Simulation summary

As2 Ga7 P3 Sb2 (Cm, #8) / r²SCAN / lattice parameter along the a axis: 17.57 Å / lattice parameter b: 4.037 Å / length of lattice vector c: 9.880 Å / ∠(a, c) of the conventional cell: 112.1 °
ordered Zn0.625Cd0.375Te (P1, #1) / SOGGA (remark: doubtful: it includes the strain energy of another functional's geometry) / mixing enthalpy with respect to I4/m ZnTe and I4/m CdTe: 9.135 meV atom⁻¹
Ca2 Y1 Zn3 (P4/mmm, #123), (110)-oriented surface, 5.0 Å film / r²SCAN / DOS near EF (about ±0.2 eV): 0.697 states/eV per atom
Hf1 Mo1 Pt4 Si6 (Pm, #6), germanium-on-silicon substitution (Ge_Si) (next to 2 Hf, 2 Mo and 2 Pt), 1 in 12 / r²SCAN+D3(BJ) / DOS near EF (about ±0.4 eV): 0.266 states/eV per atom
lead(II) iodide (PbI2) (P3m1, #156), nanosheet, 4 layers / HSE06 / calculated Eg (direct): 3.017 eV; vs lab value: PbI2 (R-3m): band gap = 2.8 eV (film, 2 layers, scanning tunnelling spectroscopy)
Ca2 Pb4 Se3 Te3 (Pmmm, #47) / r²SCAN-L / strong-absorption edge at α = 10 × 10⁴ cm⁻¹: 1.943 eV / reflectance (589 nm): 45.68 % / real refractive index (589 nm): 5.001 / absorption index k at 589 nm: 0.903 / real refractive index (193 nm): 0.851 / absorption index k at 193 nm: 1.671
Al1 In1 Pd4 Pt2 (I4/mmm, #139) / r²SCAN+D3(BJ) / DOS near EF (about ±0.4 eV): 0.706 states/eV per atom / mixing enthalpy with respect to Fm-3m Pd6AlIn and Fm-3m Pt6AlIn: -3.714 meV atom⁻¹
Cu1 O4 Ru1 (P2_1/c, #14), (010)-oriented surface, 8.7 Å film / r²SCAN / DOS near EF (about ±0.2 eV): 0.532 states/eV per atom
Ga1 Rh1 Ti1 V1 (F-43m, #216), silver-on-rhodium substitution (Ag_Rh), 1 in 8 / PBEsol / substitution energy E_sub: 2.69 eV
BaLaPd2Ga2 (P-3m1), (11-20) surface, 6.8 Å film / PBEsol / surface formation energy: 0.97 J m-2
AgCuSn (I4/mmm) / PET-OMAD-S (machine-learned potential) / min. optical phonon freq. at Γ (imag. as negative): 59.70 cm-1
Hf2 Ru1 Zn1 (P4/mmm, #123), (110)-oriented surface, 9.1 Å film / HSE06 / calculated VBM–CBM gap: 0.00 eV
Ag1 Pd8 Zn2, slab cut parallel to the (010) plane, about 10 Å thick (on the ordered crystal's own axes), with Au for the outermost Pd / PBEsol / E_vac − EF: 5.14 eV
Au4 Ca3 Sc1 (P4/mmm, #123), gallium-on-gold substitution (Ga_Au) (14-fold site), 1 in 16 / MACE-MPA-0 (machine-learned potential) / substitution energy E_sub: 0.82 eV
Ga2GeBi (I-42d) / PBEsol / lattice parameter along the a axis: 5.996 Å / length of lattice vector c: 11.98 Å
Ag2 Au1 Rh1 (Cmmm, #65) / r²SCAN / lattice parameter along the a axis: 3.939 Å / lattice parameter b: 3.941 Å / length of lattice vector c: 8.482 Å / volumetric mass density: 13.01 g/cm3 / mean nearest-neighbour (NN) spacing: 2.786 Å / average nearest-neighbor distance around Rh (CN = 12): 2.824 Å
Y2PdGe (Amm2), (010) surface, 3.9 Å film / HSE12 / electron affinity: 1.81 eV
C1 Pd1 Ta2 (R-3m, #166), neutral palladium vacancy defect (Vac_Pd), 28-atom cell / PBEsol / DOS near EF (about ±0.4 eV): 0.537 states/eV per atom
Au1 Cu5 Sn4 (P1, #1), neutral interstitial copper (Cu_i), 30-atom cell / PBEsol / DOS near EF (about ±0.4 eV): 0.323 states/eV per atom
C5 Si1 Ta4 Zr2 (Pm, #6), neutral tantalum vacancy defect (Vac_Ta) (6-fold site), 24-atom cell / r²SCAN+SOC / DOS near EF (about ±0.4 eV): 0.277 states/eV per atom
MoSiC2 (R3m), neutral Si interstitial, 28-atom cell / LDA (remark: doubtful: the average over energy may be far from the value at the Fermi level itself, and can even change the other way) / DOS near EF (about ±0.4 eV): 0.449 states/eV per atom
Fe5 Ga3 (Cmmm, #65), neutral interstitial hydrogen atom (H_i), 32-atom cell / r²SCAN / largest displacement of a host atom: 0.104 Å
In4 Mg1 Mn1 S3 Se5 (P1, #1) / PET-OMat-S (machine-learned potential) / atomic volume: 25.1 Å³ per atom
Cr1 Ga1 Se3 (Cmc2_1, #36) / PET-OMat-S (machine-learned potential) (remark: doubtful: it includes the strain energy of another functional's geometry) / E_f: -0.55 eV/atom
Ga1 Rh5 S8 (I-4m2, #119), neutral interstitial oxygen atom (O_i), 28-atom cell / r²SCAN / DOS near EF (about ±0.4 eV): 0.424 states/eV per atom
ZrAgZn2 (P4/mmm) / r²SCAN+D3(BJ)-ATM / DOS near EF (about ±0.4 eV): 0.513 states/eV per atom
SrPdP (P-6m2), neutral Sr vacancy, 24-atom cell / r²SCAN / DOS near EF (about ±0.4 eV): 0.537 states/eV per atom
As1 Ni1 Ti2 (P2_1/m, #11), (010)-oriented surface, 7.1 Å film / PBEsol / calculated VBM–CBM gap: 0.00 eV
ordered PbS0.5Te0.5 (C2/m, #12), (001)-oriented surface, 7.2 Å film / LDA (remark: doubtful: it includes the strain energy of another functional's geometry) / surface formation energy: 0.50 J m-2
Ba3 O9 Sc1 Zr2 (P-3m1, #164), neutral barium-on-zirconium antisite (Ba_Zr), 30-atom cell / PBEsol / mean radial shift ⟨Δr⟩ of the defect's first neighbours (negative if inward): 0.297 Å / largest displacement of a host atom: 1.274 Å
Co1 Cr1 Mn1 Si1 (F-43m, #216), neutral chromium-on-cobalt antisite (Cr_Co), 32-atom cell, from the pure elements / PBEsol (remark: doubtful) / ΔEf: 0.64 eV
Rb2PoBr6 (I4/m), neutral Br vacancy (3-fold site), 36-atom cell / PBEsol / total spin moment per cell: 1 μB / highest spin magnetic moment among all atomic sites: 0.338 μB